Formula, Space group, Case, expt., Theory, Remark, Result
Ca1 N2 Sn1, R3̄m, temperature: 300, -, r²SCAN, -, lattice thermal conductivity in its best direction at 300 K by the Boltzmann equation in r2SCAN 18.38 W/(m K); mean lattice thermal conductivity with one isotope of each element at 300 K by the Boltzmann equation in r2SCAN 17.16 W/(m K); share of the heat-carrying phonons' scattering that is by four-phonon collisions at 300 K by the Boltzmann equation in r2SCAN 3.8 %; free path beyond which half of the heat is carried at 300 K by the Boltzmann equation in r2SCAN 37.0 nm; lattice thermal conductivity along a at 300 K by the Boltzmann equation in r2SCAN 18.38 W/(m K); lattice thermal conductivity along b at 300 K by the Boltzmann equation in r2SCAN 18.38 W/(m K)
Ag2SiO3, P21/c, -, -, r²SCAN, -, lattice thermal conductivity in its best direction at 300 K by the Boltzmann equation in r2SCAN 1.92 W/(m K)
Al4 C7 Si4, R3̄m, temperature: 300, -, r²SCAN, -, lattice thermal conductivity in its best direction at 300 K by the Boltzmann equation in r2SCAN 83.46 W/(m K); mean lattice thermal conductivity with one isotope of each element at 300 K by the Boltzmann equation in r2SCAN 71.61 W/(m K); share of the heat-carrying phonons' scattering that is by four-phonon collisions at 300 K by the Boltzmann equation in r2SCAN 5.0 %; free path beyond which half of the heat is carried at 300 K by the Boltzmann equation in r2SCAN 104.2 nm; lattice thermal conductivity along a at 300 K by the Boltzmann equation in r2SCAN 83.46 W/(m K); lattice thermal conductivity along b at 300 K by the Boltzmann equation in r2SCAN 83.46 W/(m K)
Ge4 Li3 Mo1 Nb3 Ru4, R3m, temperature: 300, -, r²SCAN, -, lattice thermal conductivity in its best direction at 300 K by the Boltzmann equation in r2SCAN 20.47 W/(m K); mean lattice thermal conductivity with one isotope of each element at 300 K by the Boltzmann equation in r2SCAN 20.60 W/(m K); share of the heat-carrying phonons' scattering that is by four-phonon collisions at 300 K by the Boltzmann equation in r2SCAN 4.5 %; free path beyond which half of the heat is carried at 300 K by the Boltzmann equation in r2SCAN 54.7 nm; lattice thermal conductivity along a at 300 K by the Boltzmann equation in r2SCAN 20.47 W/(m K); lattice thermal conductivity along b at 300 K by the Boltzmann equation in r2SCAN 20.47 W/(m K)
Ce1 Hf7 O16, P2, temperature: 300, -, r²SCAN, -, lattice thermal conductivity in its best direction at 300 K by the Boltzmann equation in r2SCAN 7.20 W/(m K); mean lattice thermal conductivity with one isotope of each element at 300 K by the Boltzmann equation in r2SCAN 5.93 W/(m K); share of the heat-carrying phonons' scattering that is by four-phonon collisions at 300 K by the Boltzmann equation in r2SCAN 4.3 %; free path beyond which half of the heat is carried at 300 K by the Boltzmann equation in r2SCAN 28.8 nm; lattice thermal conductivity along a at 300 K by the Boltzmann equation in r2SCAN 7.18 W/(m K); lattice thermal conductivity along b at 300 K by the Boltzmann equation in r2SCAN 3.62 W/(m K)
BeGa2GeN4, I-4, -, -, r²SCAN+rVV10, -, lattice thermal conductivity in its best direction at 300 K by the Boltzmann equation in r2SCAN 79.32 W/(m K); rise in the lattice thermal conductivity in r2SCAN with dispersion forces at 300 K with one isotope of each element 14.5 %
zinc metagermanate, Pnma, -, -, r²SCAN, -, lattice thermal conductivity in its best direction at 300 K by the Boltzmann equation in r2SCAN 7.04 W/(m K)
spinel magnesium orthogermanate, -, temperature: 300, -, r²SCAN, -, lattice thermal conductivity in its best direction at 300 K by the Boltzmann equation in r2SCAN 34.52 W/(m K); mean lattice thermal conductivity with one isotope of each element at 300 K by the Boltzmann equation in r2SCAN 36.04 W/(m K); share of the heat-carrying phonons' scattering that is by four-phonon collisions at 300 K by the Boltzmann equation in r2SCAN 2.4 %; free path beyond which half of the heat is carried at 300 K by the Boltzmann equation in r2SCAN 119.9 nm; lattice thermal conductivity along a at 300 K by the Boltzmann equation in r2SCAN 34.52 W/(m K); lattice thermal conductivity along b at 300 K by the Boltzmann equation in r2SCAN 34.52 W/(m K)
perovskite lanthanum lutetium oxide, -, temperature: 300, -, r²SCAN, -, lattice thermal conductivity in its best direction at 300 K by the Boltzmann equation in r2SCAN 2.90 W/(m K); mean lattice thermal conductivity with one isotope of each element at 300 K by the Boltzmann equation in r2SCAN 2.83 W/(m K); share of the heat-carrying phonons' scattering that is by four-phonon collisions at 300 K by the Boltzmann equation in r2SCAN 20.0 %; free path beyond which half of the heat is carried at 300 K by the Boltzmann equation in r2SCAN 33.5 nm; lattice thermal conductivity along a at 300 K by the Boltzmann equation in r2SCAN 2.79 W/(m K); lattice thermal conductivity along b at 300 K by the Boltzmann equation in r2SCAN 2.79 W/(m K)
Al1 C2 N1 Si2, P3m1, "temperature: 300, grain: 20", -, r²SCAN, -, lattice thermal conductivity in its best direction at 300 K by the Boltzmann equation in r2SCAN 290.42 W/(m K); mean lattice thermal conductivity with one isotope of each element at 300 K by the Boltzmann equation in r2SCAN 280.20 W/(m K); share of the heat-carrying phonons' scattering that is by four-phonon collisions at 300 K by the Boltzmann equation in r2SCAN 1.3 %; free path beyond which half of the heat is carried at 300 K by the Boltzmann equation in r2SCAN 274.2 nm; lattice thermal conductivity along a at 300 K by the Boltzmann equation in r2SCAN 290.42 W/(m K); lattice thermal conductivity along b at 300 K by the Boltzmann equation in r2SCAN 290.42 W/(m K)
Ag1 Na1 O8 Sc2 Zn4, P3̄m1, -, -, r²SCAN, -, lattice thermal conductivity in its best direction at 300 K by the Boltzmann equation in r2SCAN 16.20 W/(m K)
CsInSi7Te12, P1, -, -, r²SCAN, -, lattice thermal conductivity in its best direction at 300 K by the Boltzmann equation in r2SCAN 0.17 W/(m K)
C6 Cs2 K4 Pd3, C2/m, -, -, r²SCAN, -, lattice thermal conductivity in its best direction at 300 K by the Boltzmann equation in r2SCAN 9.57 W/(m K)
Ag2Ti2VO6(PO4), P21, -, -, r²SCAN+rVV10, -, lattice thermal conductivity in its best direction at 300 K by the Boltzmann equation in r2SCAN 1.79 W/(m K)
Mo2 S6 W1, Cmcm, temperature: 300, -, r²SCAN+rVV10, -, lattice thermal conductivity in its best direction at 300 K by the Boltzmann equation in r2SCAN 69.86 W/(m K); mean lattice thermal conductivity with one isotope of each element at 300 K by the Boltzmann equation in r2SCAN 51.81 W/(m K); share of the heat-carrying phonons' scattering that is by four-phonon collisions at 300 K by the Boltzmann equation in r2SCAN 1.6 %; free path beyond which half of the heat is carried at 300 K by the Boltzmann equation in r2SCAN 180.2 nm; lattice thermal conductivity along a at 300 K by the Boltzmann equation in r2SCAN 67.66 W/(m K); lattice thermal conductivity along b at 300 K by the Boltzmann equation in r2SCAN 69.86 W/(m K)
Cs2 Se3 Si2 Te2, P2₁3, temperature: 300, -, r²SCAN+rVV10, -, lattice thermal conductivity in its best direction at 300 K by the Boltzmann equation in r2SCAN 0.19 W/(m K); mean lattice thermal conductivity with one isotope of each element at 300 K by the Boltzmann equation in r2SCAN 0.19 W/(m K); share of the heat-carrying phonons' scattering that is by four-phonon collisions at 300 K by the Boltzmann equation in r2SCAN 13.5 %; free path beyond which half of the heat is carried at 300 K by the Boltzmann equation in r2SCAN 8.6 nm; lattice thermal conductivity along a at 300 K by the Boltzmann equation in r2SCAN 0.19 W/(m K); lattice thermal conductivity along b at 300 K by the Boltzmann equation in r2SCAN 0.19 W/(m K)
3R-copper(I) aluminate, -, temperature: 300, "thermal conductivity 3.5 W/(m K) (delafossite, 298 K)", r²SCAN, -, lattice thermal conductivity in its best direction at 300 K by the Boltzmann equation in r2SCAN 74.79 W/(m K); mean lattice thermal conductivity with one isotope of each element at 300 K by the Boltzmann equation in r2SCAN 63.25 W/(m K); share of the heat-carrying phonons' scattering that is by four-phonon collisions at 300 K by the Boltzmann equation in r2SCAN 8.9 %; free path beyond which half of the heat is carried at 300 K by the Boltzmann equation in r2SCAN 83.8 nm; lattice thermal conductivity along c at 300 K by the Boltzmann equation in r2SCAN 74.79 W/(m K)
Cs2TlAsTe3, P213, temperature: 300, -, r²SCAN+rVV10, -, lattice thermal conductivity in its best direction at 300 K by the Boltzmann equation in r2SCAN 0.21 W/(m K); mean lattice thermal conductivity with one isotope of each element at 300 K by the Boltzmann equation in r2SCAN 0.21 W/(m K); share of the heat-carrying phonons' scattering that is by four-phonon collisions at 300 K by the Boltzmann equation in r2SCAN 12.3 %; free path beyond which half of the heat is carried at 300 K by the Boltzmann equation in r2SCAN 4.0 nm; lattice thermal conductivity along a at 300 K by the Boltzmann equation in r2SCAN 0.21 W/(m K); lattice thermal conductivity along b at 300 K by the Boltzmann equation in r2SCAN 0.21 W/(m K)
ZnBe3Te4, I-42m, temperature: 300, -, r²SCAN+rVV10, -, lattice thermal conductivity in its best direction at 300 K by the Boltzmann equation in r2SCAN 23.67 W/(m K); mean lattice thermal conductivity with one isotope of each element at 300 K by the Boltzmann equation in r2SCAN 25.59 W/(m K); share of the heat-carrying phonons' scattering that is by four-phonon collisions at 300 K by the Boltzmann equation in r2SCAN 7.7 %; free path beyond which half of the heat is carried at 300 K by the Boltzmann equation in r2SCAN 164.9 nm; lattice thermal conductivity along a at 300 K by the Boltzmann equation in r2SCAN 23.67 W/(m K); lattice thermal conductivity along b at 300 K by the Boltzmann equation in r2SCAN 23.67 W/(m K)
As3 Ge2 Rb1 Sn1, Pnma, temperature: 300, -, r²SCAN, -, lattice thermal conductivity in its best direction at 300 K by the Boltzmann equation in r2SCAN 3.85 W/(m K); mean lattice thermal conductivity with one isotope of each element at 300 K by the Boltzmann equation in r2SCAN 1.68 W/(m K); share of the heat-carrying phonons' scattering that is by four-phonon collisions at 300 K by the Boltzmann equation in r2SCAN 9.4 %; free path beyond which half of the heat is carried at 300 K by the Boltzmann equation in r2SCAN 14.6 nm; lattice thermal conductivity along a at 300 K by the Boltzmann equation in r2SCAN 0.64 W/(m K); lattice thermal conductivity along b at 300 K by the Boltzmann equation in r2SCAN 3.85 W/(m K)
Ba4 Co2 N4 Sr1, P2₁/c, temperature: 300, -, r²SCAN, without scattering by spins, lattice thermal conductivity in its best direction at 300 K by the Boltzmann equation in r2SCAN 0.96 W/(m K); mean lattice thermal conductivity with one isotope of each element at 300 K by the Boltzmann equation in r2SCAN 0.82 W/(m K); lattice thermal conductivity along a at 300 K by the Boltzmann equation in r2SCAN 0.83 W/(m K); lattice thermal conductivity along b at 300 K by the Boltzmann equation in r2SCAN 0.67 W/(m K); lattice thermal conductivity along c at 300 K by the Boltzmann equation in r2SCAN 0.96 W/(m K)
MgHfSe2, P63/mmc, temperature: 300, -, r²SCAN+rVV10, -, lattice thermal conductivity in its best direction at 300 K by the Boltzmann equation in r2SCAN 10.57 W/(m K); mean lattice thermal conductivity with one isotope of each element at 300 K by the Boltzmann equation in r2SCAN 10.53 W/(m K); share of the heat-carrying phonons' scattering that is by four-phonon collisions at 300 K by the Boltzmann equation in r2SCAN 4.9 %; free path beyond which half of the heat is carried at 300 K by the Boltzmann equation in r2SCAN 48.1 nm; lattice thermal conductivity along a at 300 K by the Boltzmann equation in r2SCAN 9.75 W/(m K); lattice thermal conductivity along b at 300 K by the Boltzmann equation in r2SCAN 9.75 W/(m K)
LiZr2Rh2CuSn2, R3m, temperature: 300, -, r²SCAN+rVV10, -, lattice thermal conductivity in its best direction at 300 K by the Boltzmann equation in r2SCAN 1.91 W/(m K); mean lattice thermal conductivity with one isotope of each element at 300 K by the Boltzmann equation in r2SCAN 1.85 W/(m K); share of the heat-carrying phonons' scattering that is by four-phonon collisions at 300 K by the Boltzmann equation in r2SCAN 22.6 %; free path beyond which half of the heat is carried at 300 K by the Boltzmann equation in r2SCAN 10.2 nm; lattice thermal conductivity along a at 300 K by the Boltzmann equation in r2SCAN 1.80 W/(m K); lattice thermal conductivity along b at 300 K by the Boltzmann equation in r2SCAN 1.80 W/(m K)
thortveitite-type YDS, -, temperature: 300, "thermal conductivity 6.5 W/(m K) (polycrystal, 295 K, TDTR on single grains)", r²SCAN, -, lattice thermal conductivity in its best direction at 300 K by the Boltzmann equation in r2SCAN 10.75 W/(m K); mean lattice thermal conductivity with one isotope of each element at 300 K by the Boltzmann equation in r2SCAN 8.31 W/(m K); share of the heat-carrying phonons' scattering that is by four-phonon collisions at 300 K by the Boltzmann equation in r2SCAN 16.4 %; free path beyond which half of the heat is carried at 300 K by the Boltzmann equation in r2SCAN 33.8 nm; lattice thermal conductivity along a at 300 K by the Boltzmann equation in r2SCAN 10.70 W/(m K); lattice thermal conductivity along b at 300 K by the Boltzmann equation in r2SCAN 5.96 W/(m K)
Be1 Te2 Zn1, P4̄m2, temperature: 300, -, r²SCAN+rVV10, -, lattice thermal conductivity in its best direction at 300 K by the Boltzmann equation in r2SCAN 22.66 W/(m K); mean lattice thermal conductivity with one isotope of each element at 300 K by the Boltzmann equation in r2SCAN 23.42 W/(m K); share of the heat-carrying phonons' scattering that is by four-phonon collisions at 300 K by the Boltzmann equation in r2SCAN 11.6 %; free path beyond which half of the heat is carried at 300 K by the Boltzmann equation in r2SCAN 119.8 nm; lattice thermal conductivity along a at 300 K by the Boltzmann equation in r2SCAN 22.66 W/(m K); lattice thermal conductivity along b at 300 K by the Boltzmann equation in r2SCAN 22.66 W/(m K)
Cu1 Ga1 Ge2 N4, I4̄, temperature: 300, -, r²SCAN+rVV10, -, lattice thermal conductivity in its best direction at 300 K by the Boltzmann equation in r2SCAN 26.99 W/(m K); mean lattice thermal conductivity with one isotope of each element at 300 K by the Boltzmann equation in r2SCAN 24.28 W/(m K); share of the heat-carrying phonons' scattering that is by four-phonon collisions at 300 K by the Boltzmann equation in r2SCAN 12.3 %; free path beyond which half of the heat is carried at 300 K by the Boltzmann equation in r2SCAN 214.5 nm; lattice thermal conductivity along a at 300 K by the Boltzmann equation in r2SCAN 21.85 W/(m K); lattice thermal conductivity along b at 300 K by the Boltzmann equation in r2SCAN 21.85 W/(m K)
wurtzite aluminium antimonide, -, temperature: 300, "AlSb (zincblende, F-43m): thermal conductivity 57 W/(m K) (298 K)", r²SCAN, -, lattice thermal conductivity in its best direction at 300 K by the Boltzmann equation in r2SCAN 51.43 W/(m K); mean lattice thermal conductivity with one isotope of each element at 300 K by the Boltzmann equation in r2SCAN 53.02 W/(m K); share of the heat-carrying phonons' scattering that is by four-phonon collisions at 300 K by the Boltzmann equation in r2SCAN 24.6 %; free path beyond which half of the heat is carried at 300 K by the Boltzmann equation in r2SCAN 278.7 nm; lattice thermal conductivity along a at 300 K by the Boltzmann equation in r2SCAN 51.43 W/(m K); lattice thermal conductivity along b at 300 K by the Boltzmann equation in r2SCAN 51.43 W/(m K)
Ca1 O6 Pt1 Sn2, Cmmm, temperature: 300, -, r²SCAN, without scattering by electrons, lattice thermal conductivity in its best direction at 300 K by the Boltzmann equation in r2SCAN 20.50 W/(m K); mean lattice thermal conductivity with one isotope of each element at 300 K by the Boltzmann equation in r2SCAN 19.23 W/(m K); lattice thermal conductivity along a at 300 K by the Boltzmann equation in r2SCAN 20.50 W/(m K); lattice thermal conductivity along b at 300 K by the Boltzmann equation in r2SCAN 15.94 W/(m K); lattice thermal conductivity along c at 300 K by the Boltzmann equation in r2SCAN 20.33 W/(m K)
Be1 Se2 Zn1, I4̄2d, temperature: 300, -, r²SCAN+rVV10, -, lattice thermal conductivity in its best direction at 300 K by the Boltzmann equation in r2SCAN 18.77 W/(m K); mean lattice thermal conductivity with one isotope of each element at 300 K by the Boltzmann equation in r2SCAN 20.00 W/(m K); share of the heat-carrying phonons' scattering that is by four-phonon collisions at 300 K by the Boltzmann equation in r2SCAN 8.3 %; free path beyond which half of the heat is carried at 300 K by the Boltzmann equation in r2SCAN 175.6 nm; lattice thermal conductivity along a at 300 K by the Boltzmann equation in r2SCAN 18.77 W/(m K); lattice thermal conductivity along b at 300 K by the Boltzmann equation in r2SCAN 18.77 W/(m K)
Re4PS8Br2, P-1, temperature: 300, -, r²SCAN+rVV10, -, lattice thermal conductivity in its best direction at 300 K by the Boltzmann equation in r2SCAN 7.98 W/(m K); mean lattice thermal conductivity with one isotope of each element at 300 K by the Boltzmann equation in r2SCAN 4.93 W/(m K); share of the heat-carrying phonons' scattering that is by four-phonon collisions at 300 K by the Boltzmann equation in r2SCAN 12.0 %; free path beyond which half of the heat is carried at 300 K by the Boltzmann equation in r2SCAN 26.3 nm
ordered Ga₀.₅Al₀.₅BO₃, R3̄, "temperature: 300, grain: 20", -, r²SCAN, -, lattice thermal conductivity in its best direction at 300 K by the Boltzmann equation in r2SCAN 21.37 W/(m K); mean lattice thermal conductivity with one isotope of each element at 300 K by the Boltzmann equation in r2SCAN 21.17 W/(m K); share of the heat-carrying phonons' scattering that is by four-phonon collisions at 300 K by the Boltzmann equation in r2SCAN 2.9 %; free path beyond which half of the heat is carried at 300 K by the Boltzmann equation in r2SCAN 53.6 nm; lattice thermal conductivity along a at 300 K by the Boltzmann equation in r2SCAN 21.37 W/(m K); lattice thermal conductivity along b at 300 K by the Boltzmann equation in r2SCAN 21.37 W/(m K)
aluminium antimonate, P2/c, -, -, r²SCAN, -, lattice thermal conductivity in its best direction at 300 K by the Boltzmann equation in r2SCAN 28.29 W/(m K); ratio of the lattice thermal conductivity to the linear expansion at 300 K in r2SCAN 5.06 MW/m